{"formula": "InGa3N4", "sg": "P3m1", "case": "Fe substituting for Ga (site 3 of 3), 1 in 12", "xc": "GGA-PBEsol", "remark": "doubtful", "substitution energy [eV]": 2.2}
{"formula": "monoclinic In2GaBAl4N8", "sg": "Cm", "xc": "GGA-PBEsol", "formation energy per atom [eV atom⁻¹]": -0.8}
{"formula": "NaAgSc2TeSe3", "sg": "Pmmm", "xc": "GGA-PBE", "remark": "doubtful: the cell and its end members may not have kept one structure", "mixing enthalpy with respect to P4/mmm NaAgSc2Te4 and P4/mmm NaAgSc2Se4 [meV/atom]": 25.19}
{"formula": "hexagonal intermetallic SrAuBi", "sg": "P63/mmc", "experiment": "volume = 28.80 Å³/atom (diffraction)", "xc": "SevenNet-0 (machine-learned potential)", "cell volume per atom [Å3/atom]": 31}